DFT results

Task: estimate the r2SCAN+rVV10 result for α-As₂Te₃.
Answer: B_0 26 GPa
Experimentally, it has a bulk modulus of 24 GPa (powder, high-pressure X-ray diffraction).

Task: estimate the RPA, on RPBE's structures result for a (001)-oriented surface of CePd₇Au₄ in No. 2.
Answer: CO adsorption energy (RPA) -1.00 eV

Task: estimate the DFT (r2SCAN) result for a (110)-oriented surface of Zr₄GeN₂ in No. 63.
Answer: surface energy 1.88 J/m^2

Task: estimate the DFT (r2SCAN) result for o-Ni₄B₃.
Answer: volume per atom 8.2 A^3/atom
Experimentally, it has a volume of 8.36 Å³/atom (diffraction).

Q: What does r2SCAN+rVV10 give for a (102)-oriented surface of Sr₄GaSb in No. 62?
A: The surface energy is 0.61 J/m^2.

Q: What does DFT (r2SCAN) give for a (110)-oriented surface of η-Mn₃N₂ in No. 139?
A: The workfunction is 3.54 eV.

Q: What does DFT (r2SCAN) give for Ni₅Pt₆Ge in No. 71?
A: The highest magnetic moment on any atom is 1.00 Bohr magnetons, the magnetisation μ_0M is 0.42 T, the modulus of the electron spin polarization P(E_F) is 64 % and the ferromagnetic stabilization energy relative to the lowest competing magnetic order is 21 meV per magnetic atom.

Task: estimate the hybrid DFT (HSE06) result for LaAsO₄ in No. 14.
Answer: calculated bandgap 5.47 eV